DFT results

Formula; Symmetry; Case; observed; Functional; Remark; Result
hcp silver; P63/mmc, no. 194; -; -; LDA; without LO-TO splitting; highest zone-center phonon frequency 188 cm⁻¹
sphalerite zinc selenide; -; -2% uniaxial strain parallel to [111]; unstrained ZnSe (F-43m): volume 22.55 Å³/atom (diffraction); PBEsol; -; volume 22.2 Å³ per atom
HfPtS4; C2/m, no. 12; -; -; r2SCAN+rVV10; -; "density 6.635 g/cm³; mean distance to the nearest neighbour 2.439 Å; lattice constant a 12.89 Å; lattice constant b 3.583 Å; lattice constant c 5.960 Å; β of the conventional cell 114.1 °"
SSeTe2Zn4; P-42m, no. 111; -; -; PBEsol+D3; -; volume 23.4 Å³ per atom
Ga2SeTe3Tl2; Pma2, no. 28; -; -; PBE; -; "density 6.704 g/cm³; mean distance to the nearest neighbour 2.814 Å; lattice constant a 6.818 Å; lattice constant b 8.589 Å; lattice constant c 8.543 Å"
Bi2Se2Te; -; 2D sheet; -; HSE06@PBE; -; calculated band gap 1.71 eV
AgAlCu2; Imm2, no. 44; -2.4% uniaxial strain parallel to [001]; -; PBE; -; density of states within about 0.4 eV of the Fermi level 0.287 states/eV per atom
BrN2ScV2; P-6m2, no. 187; -; -; PW91; -; lowest optical phonon at the zone centre (negative if imaginary) 51.42 cm⁻¹
CdI2; -; sheet, +1.5% biaxial strain in its plane; -; SevenNet-0 (machine-learned potential); -; "energy relative to the unstrained cell 2.143 meV/atom; mean in-plane stress, positive in tension 0.407 N/m"
Fe7Mo; P-6m2, no. 187; at a pressure of 4 GPa; -; r2SCAN+rVV10; -; density of states within about 0.2 eV of the Fermi level 1.077 states/eV per atom
BaMgOTe; R3m, no. 160; -; -; optB86b-vdW; doubtful; hole mass (harmonic mean over directions) 0.402 m_e
AlC3CaFe2; P63/mmc, no. 194; -; -; PBE; -; "lattice constant a 3.298 Å; lattice constant c 16.90 Å"
NbS5Ta; I4mm, no. 107; at a pressure of 2 GPa; -; PBEsol; -; "lattice constant a 6.426 Å; lattice constant c 10.97 Å; density 3.184 g/cm³; mean distance to the nearest neighbour 2.288 Å; shortest distance from S to its first shell of neighbours 2.236 Å; longest distance from S to its first shell of neighbours 2.329 Å"
BaCaO6Ti2; Fm-3m, no. 225; under biaxial strain of +1% in the (110) plane; -; PET-OMAD-S (machine-learned potential); -; "energy relative to the unstrained cell 2.640 meV/atom; mean in-plane stress, positive in tension 3.468 GPa"
HfO6Pb2Zr; I4mm, no. 107; -; -; PBEsol; -; hole mass (harmonic mean over directions) 0.559 m_e
zincblende copper(I) bromide; -; +1% uniaxial strain parallel to [111]; unstrained CuBr (F-43m): highest zone-centre phonon 138 cm⁻¹ (single crystal, 80 K, Raman); PBE+D3(BJ); without LO-TO splitting; highest zone-center phonon frequency 155 cm⁻¹